Simulation summary

| Compound | Space group | Case | Theory | Remark | Result | lab value |
|---|---|---|---|---|---|---|
| monoclinic LiVF5 | C2/c | - | PBE+U | - | mean atomic volume 14 Å³/atom | - |
| tetragonal Ti2V2CN | I-4m2 | - | PET-OMat-S (machine-learned potential) | - | lowest zone-center optical phonon frequency (negative if imaginary) 150.2 cm^-1 | - |
| half-Heusler ScPtSb | F-43m | - | r2SCAN meta-GGA | - | lowest zone-center optical phonon frequency (negative if imaginary) 153.6 cm^-1 | - |
| rhombohedral cadmium metastannate | R32 | - | r2SCAN meta-GGA | - | E_form -1.6 eV/atom | - |
| rhombohedral LaBiFe2O6 | R32 | - | DFT (PBEsol) | - | magnetic moment per atom 0.6 μB per atom | - |
| TiPtSTe3 | - | ultrathin sheet, -0.75% biaxial strain in its plane | DFT (PBE) | - | density of states within about 0.2 eV of the Fermi energy 0.263 states/eV per atom | - |
| cristobalite-type BPO4 | I-4 | - | PBE+D3 | - | mean atomic volume 11 Å³/atom | volume = 10.38 Å³/atom (diffraction) |
| trigonal Pb2CdTe3 | P-3m1 | - | DFT (PBE) | - | mean atomic volume 33 Å³/atom | - |
| w-BN | P63mc | -1.2% uniaxial strain along [1-100] | DFT (PBE) | - | lowest zone-center optical phonon frequency (negative if imaginary) 471.6 cm^-1; mean clamped-ion dielectric constant 4.617; directionally averaged long-wavelength refractive index 2.149 | unstrained BN (F-43m): electronic permittivity = 4.5; unstrained BN (phase not stated): refractive index = 2.117 (at 589 nm, 4-coordinate polymorph) |
| hexagonal ordered FeSn0.5Si0.5 | P-6m2 | at 9 GPa | CHGNet 0.3.0 (machine-learned potential) | - | mean atomic volume 14 Å³/atom | - |
| trigonal lithium strontium orthosilicate | P3121 | - | mBJ | - | hole effective mass m_h* harmonically averaged over directions 4.195 m₀ | - |
| rhombohedral K3NaFeCl6 | R-3m | - | r2SCAN meta-GGA | - | E_form -1.9 eV/atom | - |
| rhombohedral AuFeC2O6 | R-3 | - | WC | not the ground state | magnetic moment per atom 0.5 μB per atom | - |
| orthorhombic CuAuSn8 | C222 | - | SevenNet-0 (machine-learned potential) | - | mean atomic volume 25 Å³/atom | - |
| PbSiAs2 | - | ultrathin sheet | DFT (PBEsol) | - | average in-plane Young's modulus Y_2D 65.47 N/m | - |
| cubic Pr3InO | Pm-3m | - | DFT (PBEsol) | - | magnetic moment per atom 1.4 μB per atom | - |
| rhombohedral Sb2Se3 | R-3m | - | DFT-LDA | - | mean atomic volume 25 Å³/atom | Sb2Se3 (Pnma): volume = 27.09 Å³/atom (diffraction) |
| R8 germanium | - | +1% biaxial strain in the (0001) plane | DFT (PBEsol) | - | computed E_g 0.0 eV | - |
| gallium mononitride | - | - | DFT (PBE) | without LO-TO splitting | highest-frequency Γ mode without LO–TO splitting 657 cm^-1 | highest zone-centre phonon = 692 cm⁻¹ (300 K, inelastic x-ray scattering) |
| In2Ga2SbAs3 | R3m | - | PET-OMat-S (machine-learned potential) | - | lowest zone-center optical phonon frequency (negative if imaginary) 28.95 cm^-1 | - |
| L12 Fe3Pt | - | +1% uniaxial strain along [001] | MEAM (force field) | - | mean atomic volume 13 Å³/atom | unstrained Fe3Pt (Pm-3m): volume = 12.97 Å³/atom (diffraction) |
| rhombohedral NiPt | R-3m | +1.2% uniaxial strain along [0001] | DFT (PBEsol) | - | computed E_g 0.0 eV | unstrained Pt0.5Ni0.5 (alloy, disordered fcc, Fm-3m): band gap = 0 eV (a metal, no gap) |
| trigonal ordered Cd0.5Zn0.5Se0.5Te0.5 | P3m1 | +1.6% uniaxial strain along [11-20] | SevenNet-0 (machine-learned potential) | without LO-TO splitting | highest-frequency Γ mode without LO–TO splitting 178 cm^-1 | - |
| hexagonal ordered Cs0.5Rb0.5MgCl3 | P-6m2 | - | DFT-LDA | - | mean atomic volume 25 Å³/atom | - |
| simple cubic elemental antimony | - | at 2 GPa | LDA+SOC | - | avg. Fermi velocity v_F 15.85 10⁵ m/s | - |
| tetragonal Sr2RuNbO6 | P4/mmm | - | DFT (PBEsol) | doubtful | density of states within about 0.2 eV of the Fermi energy 0.279 states/eV per atom; spin polarization around the Fermi energy -3.38 %; largest on-site spin moment 0.414 μB | - |
| tetragonal ordered Hf0.75Zr0.25O2 | P-42m | -3% uniaxial strain along [001], other dimensions held | r2SCAN meta-GGA | - | lowest zone-center optical phonon frequency (negative if imaginary) 89.98 cm^-1; mean clamped-ion dielectric constant 4.878; directionally averaged long-wavelength refractive index 2.208; double refraction (n_e − n_o) -0.112 | - |
| rhombohedral Ag6SiMoO8 | R3 | +2.25% biaxial strain in the (10-10) plane, other dimensions held | DFT (PBE) | - | average nearest-neighbour interatomic distance 1.908 Å; d_min(O–first shell) 1.670 Å; d_max from O to its first coordination shell 1.808 Å | - |
| trigonal In3Al3N5P | P3m1 | +1.5% biaxial strain in the (0001) plane | r2SCAN meta-GGA | - | strain along the (0001) plane normal -0.952 % | - |
| cubic La2MnTiO6 | Fm-3m | - | r2SCAN meta-GGA | doubtful | E_form -3.2 eV/atom | - |
| trigonal elemental sulfur | P3121 | - | r2SCAN meta-GGA | doubtful | unit cell dimension a 4.657 Å | - |
| monoclinic ZrTa2Nb3N6 | Cm | -0.75% uniaxial strain along [001] | DFT (PBEsol) | - | density of states within about 0.4 eV of the Fermi energy 0.273 states/eV per atom; elastic strain energy 0.938 meV per atom; uniaxial normal stress (compression negative) -3.852 GPa | - |